{"compound": "Hf3MoC4", "space_group": "R-3m", "system": "+0.75% biaxial strain in the (0001) plane", "method": "PBEsol", "volume [Å³/atom]": 12}
{"compound": "RuSrBaO4", "space_group": "I4mm, no. 107", "system": "-1.5% equibiaxial strain in (001)", "method": "PBEsol", "volume [Å³/atom]": 14}
{"compound": "GeSi4", "space_group": "R-3m, no. 166", "method": "PET-MAD-S 1.6 (machine-learned potential)", "volume [Å³/atom]": 21}
{"compound": "NbKS3", "space_group": "R3m, no. 160", "system": "uniaxially strained by -0.75% along [0001]", "method": "PET-MAD-S 1.6+D3(BJ) (machine-learned potential)", "volume [Å³/atom]": 23}
{"compound": "Pb2TiTaO6", "space_group": "P4/mmm", "system": "+0.5% uniaxial strain along [100]", "method": "PBE", "volume [Å³/atom]": 13}
{"compound": "W4S5Se3", "space_group": "Pm, no. 6", "system": "ordered, space group Pm, 18% unlike pairs", "method": "PET-OMAD-S+D3(BJ) (machine-learned potential)", "volume [Å³/atom]": 17}
{"compound": "calcium cyanamide", "space_group": "R-3m, no. 166", "system": "+0.5% equibiaxial strain in (0001)", "method": "r²SCAN", "volume [Å³/atom]": 15, "lab value": "unstrained CaCN2 (R-3m): volume 14.54 Å³/atom (diffraction)"}
{"compound": "CuAu-ordered GaAlN2", "space_group": "P-4m2", "method": "PET-OMat-S (machine-learned potential)", "volume [Å³/atom]": 11}
{"compound": "Ga2HfZrP4F2", "space_group": "Imm2", "method": "PET-OMAD-S+D3(BJ) (machine-learned potential)", "volume [Å³/atom]": 18}
{"compound": "Zn2Cd4S5Te", "space_group": "P3m1, no. 156", "system": "P = 0.5 GPa", "method": "Stillinger-Weber (force field)", "volume [Å³/atom]": 24}
{"compound": "RuZnP2", "space_group": "R3m, no. 160", "system": "+2.4% equibiaxial strain in (0001)", "method": "PET-OMat-S (machine-learned potential)", "volume [Å³/atom]": 19}
{"compound": "Al2GaInO6", "space_group": "R3, no. 146", "system": "-2.4% equibiaxial strain in (0001)", "method": "LDA", "volume [Å³/atom]": 9}
{"compound": "Cd2Mg2S3Te", "space_group": "Pmmm", "method": "r²SCAN", "volume [Å³/atom]": 21}
{"compound": "CdMgAsCl", "space_group": "P3m1", "method": "PBE+D3(BJ)", "volume [Å³/atom]": 28}
{"compound": "fcc Fe", "space_group": "Fm-3m", "method": "PBE", "remark": "not the ground state", "volume [Å³/atom]": 11, "lab value": "volume 11.58 Å³/atom (diffraction)"}
{"compound": "ZnCdSeTe", "space_group": "I-4m2, no. 119", "method": "SevenNet-0 (machine-learned potential)", "volume [Å³/atom]": 30}